Compound; Space group; System; Theory; Remark; V/N [A^3/atom]; experimental value
CdMnTe2; P4/mmm; -; PBE; not the ground state; 26.8; -
Ti₃NbSi₂Pb₂; Pmmm, no. 47; under an applied pressure of 16 GPa; optB88-vdW; -; 16.5; -
K₂MgMnF₆; C2/m, no. 12; -; PET-OMat-S+D3(BJ) (machine-learned potential); -; 14.1; -
ordered Ge₀.₂Si₀.₈; R3m, no. 160; (101̄0) plane strained biaxially by +1%; Tersoff (force field); -; 20.8; -
Pb2BiPS6; C2/m; -; PET-MAD-S 1.6 (machine-learned potential); -; 23.4; -
Bi2ScAlO6; P4/mmm; at 3 GPa; PBEsol; -; 11.7; -
ZnLiAl; P4mm, no. 99; -; PBEsol; -; 16.6; -
TiO2-II; Pbcn; +1% uniaxial strain along [001]; PET-MAD-S 1.6 (machine-learned potential); -; 10.3; unstrained TiO2 (P42/mnm): volume = 10.41 Å³/atom (diffraction)